First-principles data

## CdGa<sub>2</sub>SiAs<sub>4</sub> (I-42m, #121)
DFT (LDA) results
bulk modulus B: 72 GPa

## Ti2S (P63/mmc)
DFT (LDA) results
cell volume per atom: 15.1 Å³/atom
measured: Ti2S (Pnnm): volume = 14.72 Å³/atom (diffraction)

## Mg2Y2Ag3Au (I4mm)
DFT-HSE06 results
formation enthalpy: -0.39 eV per atom

## LaHf2Zn3In6 (C2/m)
r2SCAN+D3(BJ)-ATM+SOC results
cell volume per atom: 21.1 Å³/atom

## Mg-Pt compound Mg<sub>2</sub>Pt (C2/c, #15)
mBEEF results
cell volume per atom: 16.5 Å³/atom

## LaSH (P-6m2, #187)
DFT (LDA) results
lowest zone-center optical phonon frequency (negative if imaginary): 213.0 cm⁻¹

## VSnS<sub>2</sub>Se<sub>2</sub> (P-3m1, #164), under biaxial strain of -1% in the (0001) plane
OFR2 results
DOS within ~0.2 eV of E<sub>F</sub>: 0.299 states/eV per atom
electron spin polarization in an energy window around E<sub>F</sub>: 84.22 %
max. atomic spin moment m<sub>s</sub>: 1.294 Bohr magnetons

## V-Pt-Ga compound V<sub>6</sub>PtGa (Pm-3, #200)
DFT-r2SCAN results
remark: doubtful
DOS within ~0.2 eV of E<sub>F</sub>: 1.158 states/eV per atom

## strontium lanthanum yttrium oxide Sr<sub>3</sub>LaY<sub>3</sub>O<sub>9</sub> (R3, #146)
DFT-PBEsol results
bulk modulus B: 113 GPa

## Zr2NbMoC3 (R3m), on the lattice of Ta2NbMoC3
DFT-r2SCAN results
DOS within ~0.2 eV of E<sub>F</sub>: 0.404 states/eV per atom

## ordered CdS<sub>0.75</sub>Se<sub>0.25</sub> (I4/mmm, #139), +2% [100] uniaxial strain, lateral dimensions fixed
DFT-HSE06 results
computed E<sub>g</sub> (direct): 1.608 eV
strain energy: 3.060 meV per atom
uniaxial stress (tension positive): 2.244 GPa

## Ta-Nb-Os-Rh compound Ta<sub>2</sub>NbOs<sub>3</sub>Rh<sub>6</sub> (C2/m, #12)
PET-OMAD-S (machine-learned potential) results
polycrystalline shear modulus in the Voigt-Reuss-Hill approximation: 161.0 GPa
Young's modulus (Voigt–Reuss–Hill average): 405.5 GPa
ω<sub>max</sub>(Γ) of the simulation cell: 226.8 cm⁻¹
mixing enthalpy with respect to P4/mmm TaOsRh<sub>2</sub> and P4/mmm NbOsRh<sub>2</sub>: 0.234 meV per atom
Poisson's ratio (Voigt–Reuss–Hill average): 0.260
polycrystalline longitudinal sound velocity: 5.591 km s⁻¹

## InP (P4/nmm)
r2SCAN+rVV10 results
cell volume per atom: 22.2 Å³/atom
measured: InP (F-43m): volume = 25.41 Å³/atom (diffraction)

## CdZn<sub>4</sub>S<sub>4</sub>Te (R3m, #160)
DFT-r2SCAN results
remark: without LO-TO splitting
maximum zone-center phonon frequency (no LO-TO splitting): 336 cm⁻¹

## V-Cr compound V<sub>3</sub>Cr (P4/mmm, #123)
SevenNet-l3i5 (machine-learned potential) results
elastic modulus C<sub>44</sub>: 42.93 GPa
Poisson's ratio (Voigt–Reuss–Hill average): 0.384
polycrystalline longitudinal sound velocity: 6.424 km s⁻¹
transverse elastic wave velocity in the polycrystal: 2.784 km s⁻¹
Debye temperature from elastic wave velocities: 399.7 K

## yttrium indium selenide YInSe<sub>3</sub> (R3c, #161)
DFT-PBEsol results
electron effective mass m*: 0.24 m_e